SevenNet-l3i5 (machine-learned potential) gives cubic In₂O₃ (-1.5% (111) biaxial strain) an average volume per atom of 13.4 Å3/atom. In experiments on unstrained In2O3 (Ia-3), the volume is 12.94 Å³/atom (diffraction). r2SCAN+rVV10 gives Pb5GeO8 (P-1) (+2% biaxial strain in the (001) plane, other dimensions held) a theoretical band-gap energy of 2.54 eV.